{"compound": "o-HfO2", "space_group": "Pca21, #29", "method": "GGA-PBEsol", "mean atomic volume [Å3/atom]": 11.0, "experimental value": "HfO2 (P21/c): volume = 11.53 Å³/atom (diffraction)"}
{"compound": "InMgPt2", "space_group": "I4/mmm, #139", "system": "-3% (001) biaxial strain", "method": "r²SCAN", "mean atomic volume [Å3/atom]": 16.0}